compound, space group, case, functional, remark, result, measured
SrPt3Si2, P6/mmm, -, r2SCAN meta-GGA, -, lattice constant a 5.699 Å; lattice constant c 3.752 Å; density 11.47 g/cm³; mean distance to the nearest neighbour 2.628 Å, -
Ge3Si11, I-4m2, -, HSE06 hybrid DFT, -, calculated band gap 1.04 eV, -
Cd3BeTe2Se2, Cmm2, -, DFT (PBEsol), -, volume 27.7 Å³ per atom, -
Ga3PdSr2, P-6m2, -, HSE06 hybrid DFT, -, density of states within about 0.4 eV of the Fermi level 0.526 states/eV per atom; shear modulus (Hill average) 19.41 GPa; Young's modulus (Hill average) 50.97 GPa; elastic constant C11 89.31 GPa; elastic constant C12 41.29 GPa; elastic constant C13 38.57 GPa, -
BaNiF6, R-3, -, DFT (PBEsol), doubtful, hole mass (harmonic mean over directions) 4.308 m_e; Poisson's ratio (Hill average) 0.322; longitudinal speed of sound in a polycrystal 3.175 km/s; transverse speed of sound in a polycrystal 1.628 km/s; elastic Debye temperature 227.1 K, -
Ti2NbHfN4, I4/mmm, -, PET-OMAD-S (machine-learned potential), without LO-TO splitting, top optical phonon 635 cm⁻¹, -
rock-salt caesium fluoride, Fm-3m, "ε_[001] = -0.8%, uniaxial", r2SCAN meta-GGA, -, calculated band gap 6.10 eV, unstrained CsF (Fm-3m): band gap = 9.9 eV
hexagonal chromium disilicide, -, -2% equibiaxial strain in (0001), MGGAC, -, calculated smallest direct gap 0.977 eV, unstrained CrSi2 (P6222): smallest direct gap = 0.67 eV (optical absorption)
Ba2SH2, P-3m1, -, DFT (PBEsol), -, mean electron mass 0.67 electron masses, -
SnCuSb, Pmn21, -, DFT-LDA, -, volume 21.9 Å³ per atom, -
ZnMg3CdS2Te3, Cm, "-2.4% (001) biaxial strain, out-of-plane dimension fixed", PBEsol+D3, -, "energy relative to the unstrained cell 11.34 meV/atom; mean in-plane stress, positive in tension -2.926 GPa", -
ordered Hf0.5Ti0.5B2, Immm, -, MACE-MPA-0 (machine-learned potential), -, lowest optical phonon at the zone centre (negative if imaginary) 208.6 cm⁻¹, -